At the PBEsol level, inyoite (CaB3O3(OH)5·4H2O) shows an E_f of -1.65 eV/atom. In experiments on YAg2 (I4/mmm), the formation enthalpy is -79.8 kJ/mol (high-temperature direct synthesis calorimetry). At the RPBE level, tetragonal YAg2 intermetallic [I4/mmm, no. 139] shows an E_f of -0.33 eV/atom. Experimentally, K2Si4O9 (β) has a formation enthalpy of -4330.4 kJ/mol (298 K). At the PBE level, Si-wadeite (K2Si4O9) shows an E_f of -2.60 eV/atom. Experimentally, Pt2Er (Fd-3m) has a formation enthalpy of -323.3 kJ/mol (powder, direct synthesis calorimetry). According to PBEsol, Pt2Er Laves phase has an E_f of -1.12 eV/atom. At the RPBE level, beta-HfB2O5 shows an E_f of -2.59 eV/atom. At the BEEF-vdW, with its ensemble's spread level, Rh2FeSn [I4/mmm] shows an E_f of -0.32 eV/atom. Measurements on BaZrO3 (Pm-3m) find a formation enthalpy of -1780 kJ/mol (298 K, Barin's thermochemical tables). At the revPBE+D3 level, cubic BaZrO3 [Pm-3m] shows an E_f of -3.29 eV/atom. According to revPBE, tetragonal La2O2Te [I4/mmm, no. 139] has an E_f of -2.90 eV/atom.